SevenNet-0+D3(BJ) (machine-learned potential) predicts that Na₂TaNbO₆ [R3, No. 146] ((0001) in-plane biaxial strain of -3%) has a volume of 11.7 Å³ per atom. DFT-PBE gives Mn₂InB₂ [Cmmm, No. 65] a volume of 10.6 Å³ per atom. PET-MAD-S 1.6+D3(BJ) (machine-learned potential) predicts that Al₄PAs₂Sb [Cm, No. 8] has a volume of 23.5 Å³ per atom. PET-OMAD-S (machine-learned potential) gives GeSiO4 [C2221] (+1% uniaxial strain along [001]) a volume of 14.7 Å³ per atom. PET-OMat-S+D3(BJ) (machine-learned potential) gives SnO (tin(II) oxide) [Cmc2₁, No. 36] (under 2 GPa) a volume of 16.1 Å³ per atom. In the lab, SnO (Cmc21) at ambient pressure shows a volume of 19.88 Å³/atom (diffraction). r2SCAN+rVV10 predicts that rock salt lutetium monosulfide has a volume of 19.2 Å³ per atom. When it is measured, the volume is 19.12 Å³/atom (diffraction). PET-OMat-S (machine-learned potential) gives BaSrZr₂O₆ [P4/mmm, No. 123] (under 3 GPa) a volume of 14.6 Å³ per atom. SCAN predicts that body-centered tetragonal elemental tin [I4/mmm, No. 139] (-1.2% axial strain in the [100] direction) has a volume of 26.7 Å³ per atom. When unstrained Sn (I4/mmm) is measured, the volume is 29.51 Å³/atom (diffraction).